Computed values

Q: What does BEEF-vdW give for orthorhombic Pt₃AgCu₄ in Pmm2, #25 (under uniaxial strain of -3% in the [010] direction, other dimensions fixed)?
A: The electronic DOS in a window of about ±0.2 eV centered on the Fermi energy is 0.452 states/eV per atom.

Task: estimate the OFR2 result for monoclinic SnGeSi₄C₄ in Cm, #8 (at a pressure of 6 GPa).
Answer: electronic DOS in a window of about ±0.2 eV centered on the Fermi energy 0.083 states/eV per atom

Q: What does r²SCAN give for monoclinic AuCu₄Ag₂In₂ in C2/m, #12?
A: The electronic DOS in a window of about ±0.2 eV centered on the Fermi energy is 0.261 states/eV per atom.

Task: estimate the LDA result for Zn5S2Se2Te in P-1.
Answer: electronic DOS in a window of about ±0.2 eV centered on the Fermi energy 0.121 states/eV per atom

Task: estimate the PBEsol result for tetragonal Ti₅Te₄ in I4/m, #87 (-1% uniaxial deformation along [110]).
Answer: electronic DOS in a window of about ±0.2 eV centered on the Fermi energy 0.730 states/eV per atom, energy relative to the unstrained structure 0.811 meV/atom and uniaxial stress σ (positive in tension) -1.195 GPa

Q: What does r²SCAN+rVV10 give for A15 V₃Pt (-3% uniaxial deformation along [111])?
A: The electronic DOS in a window of about ±0.2 eV centered on the Fermi energy is 1.333 states/eV per atom.

Task: estimate the OFR2 result for monoclinic Sc₂Cu₆Ge in C2/m, #12.
Answer: electronic DOS in a window of about ±0.2 eV centered on the Fermi energy 0.513 states/eV per atom

Q: What does HISS give for Mg2RuCu in P4/mmm (+3% biaxial strain in the (110) plane, other dimensions held)?
A: The electronic DOS in a window of about ±0.2 eV centered on the Fermi energy is 0.323 states/eV per atom, the mean carrier speed at the Fermi energy is 5.752 10⁵ m/s, the energy relative to the unstrained structure is 18.90 meV/atom and the average in-plane stress (tensile positive) is 6.354 GPa.

Task: estimate the r²SCAN result for MnFe3Co3 in Fmm2 (+2.4% uniaxial strain along [010], other dimensions held).
Answer: electronic DOS in a window of about ±0.2 eV centered on the Fermi energy 0.556 states/eV per atom, spin polarization near E_F -46.98 %, highest spin moment of any atom 3.447 μB, energy relative to the unstrained structure 5.937 meV/atom and uniaxial stress σ (positive in tension) 6.556 GPa

Experimentally, Fe3Si (Fm-3m) has an ordered moment of 2.2 μB (DO3, for Fe, Fe [B] site, 8 Fe neighbours).
Task: estimate the SCAN+rVV10 result for Fe3Si in Fm-3m.
Answer: electronic DOS in a window of about ±0.2 eV centered on the Fermi energy 0.718 states/eV per atom, mean carrier speed at the Fermi energy 4.010 10⁵ m/s, spin polarization near E_F -36.36 % and highest spin moment of any atom 2.558 μB

Q: What does r²SCAN give for cubic Sn₂C in Fm3̄m, #225?
A: The electronic DOS in a window of about ±0.2 eV centered on the Fermi energy is 0.273 states/eV per atom and the mean carrier speed at the Fermi energy is 7.891 10⁵ m/s.

Task: estimate the HSE06 result for niobium gallium carbide MAX phase in P6₃/mmc, #194 (+0.5% uniaxial deformation along [0001]).
Answer: electronic DOS in a window of about ±0.2 eV centered on the Fermi energy 0.334 states/eV per atom, energy relative to the unstrained structure 0.195 meV/atom and uniaxial stress σ (positive in tension) 1.143 GPa

Q: What does LDA give for orthorhombic V₂WSi₆ in C222, #21 (+1% uniaxial deformation along [001])?
A: The electronic DOS in a window of about ±0.2 eV centered on the Fermi energy is 0.491 states/eV per atom.

Q: What does vdW-DF give for orthorhombic LaRuC₂ in Cmcm, #63?
A: The electronic DOS in a window of about ±0.2 eV centered on the Fermi energy is 0.543 states/eV per atom.

Q: What does WC give for tetragonal In₃Ga₂P₅ in P4/mmm, #123?
A: The electronic DOS in a window of about ±0.2 eV centered on the Fermi energy is 0.357 states/eV per atom.

Q: What does optB88-vdW give for ScBi2Se4 in R-3m?
A: The electronic DOS in a window of about ±0.2 eV centered on the Fermi energy is 0.458 states/eV per atom, the elastic constant C11 is 73.58 GPa, the elastic constant C12 is 27.18 GPa, the elastic constant C13 is 26.63 GPa, the elastic constant C33 is 70.74 GPa and the elastic constant C44 is 0.83 GPa.

Q: What does LDA give for cubic NbNi₇ in Fm3̄m, #225?
A: The electronic DOS in a window of about ±0.2 eV centered on the Fermi energy is 1.311 states/eV per atom and the highest spin moment of any atom is 0.000 μB.

Task: estimate the r²SCAN result for Ba2AgCu4Sb3 in P-4m2 (remark: doubtful).
Answer: electronic DOS in a window of about ±0.2 eV centered on the Fermi energy 0.272 states/eV per atom

Q: What does PBEsol give for trigonal Pt₂ZnGe₂ in P3̄m1, #164 (at a pressure of 8 GPa)?
A: The electronic DOS in a window of about ±0.2 eV centered on the Fermi energy is 0.415 states/eV per atom, the elastic constant C11 is 188.7 GPa, the elastic constant C12 is 198.0 GPa, the elastic constant C13 is 156.5 GPa, the elastic constant C33 is 252.9 GPa and the elastic constant C44 is 39.46 GPa.

Task: estimate the HSE06 result for cubic Lu₆In₂N in Fm3̄m, #225.
Answer: electronic DOS in a window of about ±0.2 eV centered on the Fermi energy 0.695 states/eV per atom

As measured, BaCoS2 (P4/nmm) has an ordered moment of 3 μB (for Co, roughly, by neutron diffraction, on a powder).
Q: What does r²SCAN give for tetragonal BaCoS₂?
A: The electronic DOS in a window of about ±0.2 eV centered on the Fermi energy is 0.475 states/eV per atom, the spin polarization near E_F is -52.28 % and the highest spin moment of any atom is 1.929 μB.

Q: What does SOGGA give for cubic NbPt₃ in Pm3̄m, #221 (under uniaxial strain of +1.5% in the [001] direction, other dimensions fixed)?
A: The electronic DOS in a window of about ±0.2 eV centered on the Fermi energy is 1.349 states/eV per atom, the mean carrier speed at the Fermi energy is 2.526 10⁵ m/s, the energy relative to the unstrained structure is 3.969 meV/atom and the uniaxial stress σ (positive in tension) is 5.734 GPa.

Q: What does r²SCAN give for SrAg2Si2 in I4/mmm (-2% biaxial strain in the (001) plane)?
A: The electronic DOS in a window of about ±0.2 eV centered on the Fermi energy is 0.271 states/eV per atom, the energy relative to the unstrained structure is 6.806 meV/atom and the average in-plane stress (tensile positive) is -2.767 GPa.

Q: What does r²SCAN give for Ti3CoPt2Si3 in P3m1 (-2% biaxial strain in the (0001) plane)?
A: The electronic DOS in a window of about ±0.2 eV centered on the Fermi energy is 0.479 states/eV per atom, the energy relative to the unstrained structure is 9.043 meV/atom and the average in-plane stress (tensile positive) is -4.424 GPa.

Q: What does r²SCAN give for tetragonal Pt₅InGe in P4/mmm, #123 (biaxial ε_∥ = +0.75%, (001) plane)?
A: The electronic DOS in a window of about ±0.2 eV centered on the Fermi energy is 0.463 states/eV per atom, the energy relative to the unstrained structure is 1.629 meV/atom and the average in-plane stress (tensile positive) is 2.021 GPa.

Q: What does LDA give for tetragonal MnCuZn₆ in P4/mmm, #123 (biaxial ε_∥ = +1%, (001) plane)?
A: The electronic DOS in a window of about ±0.2 eV centered on the Fermi energy is 0.355 states/eV per atom, the spin polarization near E_F is -23.08 % and the highest spin moment of any atom is 2.774 μB.

Q: What does HSE06 give for rhombohedral BaAg₄Sb₂ in R3̄m, #166?
A: The electronic DOS in a window of about ±0.2 eV centered on the Fermi energy is 0.102 states/eV per atom.

Task: estimate the vdW-DF2 result for monoclinic W₂MoTe₆ in C2/m, #12.
Answer: electronic DOS in a window of about ±0.2 eV centered on the Fermi energy 0.558 states/eV per atom

Q: What does HSE06 give for Pt3PdNi4 in Pmm2?
A: The electronic DOS in a window of about ±0.2 eV centered on the Fermi energy is 0.414 states/eV per atom, the spin polarization near E_F is -43.16 % and the highest spin moment of any atom is 1.247 μB.

Task: estimate the PBEsol result for orthorhombic TiPt₃ in Pmmn, #59.
Answer: electronic DOS in a window of about ±0.2 eV centered on the Fermi energy 0.429 states/eV per atom

Task: estimate the LDA result for alpha-tin monoxide (under uniaxial strain of +2.4% in the [110] direction, other dimensions fixed).
Answer: electronic DOS in a window of about ±0.2 eV centered on the Fermi energy 0.057 states/eV per atom, energy relative to the unstrained structure 5.432 meV/atom and uniaxial stress σ (positive in tension) 4.369 GPa

Q: What does HSE06 give for orthorhombic NbMoTe₄ in Amm2, #38 (+0.8% uniaxial deformation along [100])?
A: The electronic DOS in a window of about ±0.2 eV centered on the Fermi energy is 0.373 states/eV per atom.